First-principles data

With PBEsol, we obtain for orthorhombic Ba$_{2}$CuO$_{3}$ (barium copper oxide) [Immm] (under biaxial strain of -0.8% in the (001) plane) a cell volume per atom of 16.4 Å3/atom. Calculations on rhombohedral ZnInAsSe [R3m] (under biaxial strain of +3% in the (0001) plane) with HSE06 yield a cell volume per atom of 27.1 Å3/atom. Calculations on hexagonal Sc$_{3}$P$_{2}$Bi [P6$_{3}$/mmc] (-3% [0001] uniaxial strain) with r2SCAN yield a cell volume per atom of 21.1 Å3/atom. Calculations on Nb2TaVGe2 [Immm] with AM05 yield a cell volume per atom of 15.9 Å3/atom. With r2SCAN, we obtain for trigonal IrAgCu$_{2}$Al$_{4}$ intermetallic [P3m1] a cell volume per atom of 14.9 Å3/atom. With MACE-MPA-0 (machine-learned potential), we obtain for orthorhombic YIn$_{2}$Ga$_{2}$P$_{5}$ (yttrium indium gallium phosphide) [Immm] a cell volume per atom of 19.8 Å3/atom. Calculations on YPt2Ge2 [P4/nmm] (at 6 GPa) with CHGNet 0.3.0 (machine-learned potential) yield a cell volume per atom of 17.9 Å3/atom. When unstrained TiIr (P4/mmm) is measured, the volume is 15.21 Å³/atom (diffraction). With WC, we obtain for TiIr [P4/mmm] (-1.6% uniaxial strain along [001]) a cell volume per atom of 14.6 Å3/atom. With PET-MAD-S 1.6 (machine-learned potential), we obtain for GaAl3BP5 [R3m] (-1% biaxial strain in the (10-10) plane) a cell volume per atom of 18.5 Å3/atom. Calculations on trigonal AuPd$_{2}$SnBi intermetallic [P3m1] with MACE-MPA-0 (machine-learned potential) yield a cell volume per atom of 23.9 Å3/atom. Calculations on orthorhombic B$_{3}$N$_{2}$Sb [Fmm2] with r²SCAN+D3(BJ) yield a cell volume per atom of 13.6 Å3/atom. Calculations on GdZrSb [I4/mmm] with r2SCAN yield a cell volume per atom of 25.9 Å3/atom. Experimentally, RbPrSe2 (R-3m) has a volume of 32.34 Å³/atom (153 K, diffraction). With PBEsol, we obtain for RbPrSe2 [R-3m] a cell volume per atom of 31.6 Å3/atom. With WC, we obtain for trigonal InGaPSb [P3m1] a cell volume per atom of 27.0 Å3/atom. Calculations on monoclinic ScBi$_{2}$SeS$_{3}$Cl [Cm] (under biaxial strain of +1.5% in the (001) plane) with r2SCAN yield a cell volume per atom of 25.5 Å3/atom. Calculations on tetragonal Fe$_{2}$CuAl$_{2}$Ga intermetallic [I4/mmm] with PBEsol yield a cell volume per atom of 11.9 Å3/atom. With PBEsol, we obtain for trigonal MgZnMo$_{2}$N$_{4}$ (magnesium zinc molybdenum nitride) [P-3m1] (-3.6% [0001] uniaxial strain) a cell volume per atom of 9.5 Å3/atom. With MACE-MPA-0 (machine-learned potential), we obtain for tetragonal Ti$_{2}$Ir$_{4}$Ni$_{2}$B (titanium iridium nickel boride) [I4/mmm] a cell volume per atom of 13.2 Å3/atom. With HSE06, we obtain for cubic V$_{2}$WFe intermetallic [Fm-3m] a cell volume per atom of 12.9 Å3/atom. With HSE06, we obtain for orthorhombic BeMg$_{2}$SeTe$_{2}$ [Imm2] (under biaxial strain of +1.2% in the (010) plane) a cell volume per atom of 27.5 Å3/atom. With PBEsol, we obtain for trigonal Mg$_{2}$LaAs$_{2}$ (magnesium lanthanum arsenide) [P-3m1] (under biaxial strain of +4.5% in the (0001) plane) a cell volume per atom of 24.7 Å3/atom. Experimentally, C4HN5 (P21/c) has a volume of 12.52 Å³/atom (110 K, diffraction). Calculations on monoclinic C$_{4}$HN$_{5}$ [P2$_{1}$/c] with r²SCAN+D3(BJ) yield a cell volume per atom of 12.3 Å3/atom. In experiments on C5H4O3 (P21/c) at ambient pressure, the volume is 9.97 Å³/atom (120 K, diffraction). With r²SCAN+D3(BJ), we obtain for monoclinic C$_{5}$H$_{4}$O$_{3}$ [P2$_{1}$/c] (under 8 GPa pressure) (remark: doubtful: the cell isn't fully relaxed) a cell volume per atom of 7.5 Å3/atom. With PBEsol, we obtain for Ca2LaInSi [I4mm] (-1.5% biaxial strain in the (001) plane) a cell volume per atom of 27.8 Å3/atom.